Calculated properties

tetragonal Cd2GeSiN4 (#121), +1.5% biaxial strain parallel to (001)
functional: mBJ
m_e*: 0.23 m0

tetragonal FeCoGa (#107)
functional: BEEF-vdW
total magnetic moment per atom: 1.24 μ_B/atom

hexagonal ZrCo2Sb (#194)
functional: PET-OMat-S (machine-learned potential)
volume per atom: 15.8 Å^3/atom

C40 chromium disilicide (#180), ε_[11-20] = +2%, uniaxial
functional: SCAN+rVV10
calculated E_gap: 0.62 eV
measured: unstrained CrSi2 (C40, P6222): band gap = 0.35 eV (single crystal)

Sr4MgSe5 (I4/mmm)
functional: HSE06
calculated E_gap: 2.88 eV

monoclinic Cd3Zn3S2Se4 (#8)
functional: PBEsol
m_e*: 0.09 m0

monoclinic Ga2Si2Se7 (#12)
functional: SCAN
volume per atom: 25.5 Å^3/atom

C18H10Cl2O2S2 (P-1), at 4 GPa
functional: DD-RSH-CAM
calculated E_gap: 2.61 eV
measured: C18H10Cl2O2S2 (P-1) at ambient pressure: optical gap = 2.08 eV (295 K, optical spectroscopy)

triclinic C18H4I4N4S4 (#2), pressurized to 6 GPa
functional: rVV10
hole effective mass (harmonic mean over directions): 1.226 m0

triclinic C4H4GaI3N2 (#2), -2.4% biaxial strain parallel to (010)
functional: rVV10
remark: doubtful
m_e*: 2.93 m0

monoclinic Pb4Bi4Se5Te5 (#6)
functional: LDA
m_e*: 0.15 m0

monoclinic C6N6O3 (#4), +2.25% biaxial strain parallel to (001), zero out-of-plane strain
functional: PBEsol+D3
remark: doubtful: the differences between the cells may be largely numerical noise or rounding
m_e*: 2.96 m0

Na2ScFeO4 (P2/m)
functional: r²SCAN
formation energy per atom: -2.45 eV atom⁻¹

tetragonal barium molybdate, -1.5% biaxial strain parallel to (001)
functional: HSE06
volume per atom: 16.6 Å^3/atom
measured: unstrained BaMoO4 (I41/a): volume = 16.67 Å³/atom (298 K, diffraction)

MnRu5Si4 (P4/mmm)
functional: PBEsol
remark: not the ground state
total magnetic moment per atom: 0.35 μ_B/atom

cubic K2BiRuO6 (#225), in the K2NbRuO6 lattice
functional: r²SCAN
avg. NN distance r_NN: 2.089 angstrom
⟨d_NN⟩ (Bi site, 6-fold coordination): 2.033 angstrom